Simulation summary

Compound; Space group; measured; Theory; Result
BSb; F-43m; -; GGA-PBE; E_form 0.37 eV per atom
Ti5Ge3; P63/mcm; a = 7.563, c = 5.228 Å (D8_8); BLYP; "unit-cell edge length a 7.677 Å; c-axis lattice parameter 5.297 Å"
beta-LiGaO2; -; volume 10.75 Å³/atom (diffraction); MS2; volume per atom 10.7 Å³ per atom
rock-salt KF; -; shear modulus 16.4 GPa (single crystal, Voigt-Reuss-Hill average of single-crystal constants), Young's modulus 41 GPa, Poisson's ratio 0.274 (298 K), C11 64.8 GPa (NaCl type, single crystal, 300 K, adiabatic), C12 14.6 GPa (NaCl structure, single crystal, 298 K, adiabatic, ultrasonic); AM05; "shear modulus (isotropic average) 16.9 GPa; isotropic modulus of elasticity E 42.5 GPa; ν (polycrystalline) 0.254; C11 58.3 GPa; C12 14.0 GPa; C13 14.0 GPa"
marcasite-type OsP2; Pnnm; -; r²SCAN; theoretical Eg (direct) 1.20 eV
famatinite-type Cu3SbSe4; -; shear modulus 19 GPa (298 K), Young's modulus 53 GPa (298 K), Poisson's ratio 0.3 (polycrystal, 96.6% dense, 295 K, from measured sound velocities); PBE0; "shear modulus (isotropic average) 26.0 GPa; isotropic modulus of elasticity E 68.2 GPa; ν (polycrystalline) 0.310; C11 80.5 GPa; C12 49.3 GPa; C13 49.4 GPa"
B2 HfCo; Pm-3m; volume 15.84 Å³/atom (diffraction); r²SCAN; volume per atom 15.9 Å³ per atom
rock-salt NaH; -; formation enthalpy -56.31 kJ/mol (powder, tabulated standard enthalpy of formation); revTPSS; E_form -0.28 eV per atom
AlB2-type TbB2; -; volume 12.20 Å³/atom (diffraction); MACE-MPA-0 (a learned potential that was trained on PBE), at its own relaxed structure and not DFT's; volume per atom 12.1 Å³ per atom
YbAs; Fm-3m; band gap 0 eV (a metal, no gap); HSEsol; theoretical band gap 0.00 eV
cubic Sc2O3; Ia-3; cohesive energy 7.07 eV per atom (heats of formation); r²SCAN; atomisation energy per atom 7.16 eV per atom
HgF; I4/mmm; volume 18.25 Å³/atom (diffraction); BLYP; volume per atom 22.2 Å³ per atom